Computed values

With r²SCAN+rVV10, we obtain for Cu3PSe3S [Cm] a volume of 19 Å³/atom.

With r²SCAN+rVV10, we obtain for Th2OsGe [P21/m] a volume of 25 Å³/atom.

Calculations on AgSb2 [C2/c] with r²SCAN yield a volume of 28 Å³/atom.

With r²SCAN+U, we obtain for MgNiO2 [R-3m] a volume of 9 Å³/atom.

Calculations on TiNb2C2 [C2/c] with r²SCAN+rVV10 yield a volume of 13 Å³/atom.

With r²SCAN, we obtain for Sr6CdZr(BO3)6 [R-3] a volume of 13 Å³/atom.

With r²SCAN+U, we obtain for MgCrVO4 [Imma] a volume of 11 Å³/atom.

Calculations on ZrGeTe3 [Pnma] with r²SCAN+rVV10 yield a volume of 32 Å³/atom.

With r²SCAN, we obtain for GdNi2Ga [Pna21] a volume of 16 Å³/atom.

Calculations on Pd15AuSb4 [P4/mmm] with r²SCAN yield a volume of 16 Å³/atom.

Calculations on V3C [C2221] with r²SCAN yield a volume of 12 Å³/atom.

Calculations on Ti5P3 [P63/mcm] with r²SCAN yield a volume of 14 Å³/atom.

With r²SCAN+rVV10, we obtain for Nd6Ge3S14 [P3] a volume of 23 Å³/atom.

Calculations on Mg3Ir2In2 [P63/mmc] with r²SCAN yield a volume of 19 Å³/atom.

With r²SCAN, we obtain for Ca3HgN [Pm-3m] a volume of 23 Å³/atom.

With r²SCAN, we obtain for Zr5Te4 [I4/m] a volume of 25 Å³/atom. In experiments on Zr5Te4 (I4/m), the volume is 24.74 Å³/atom (293 K, diffraction).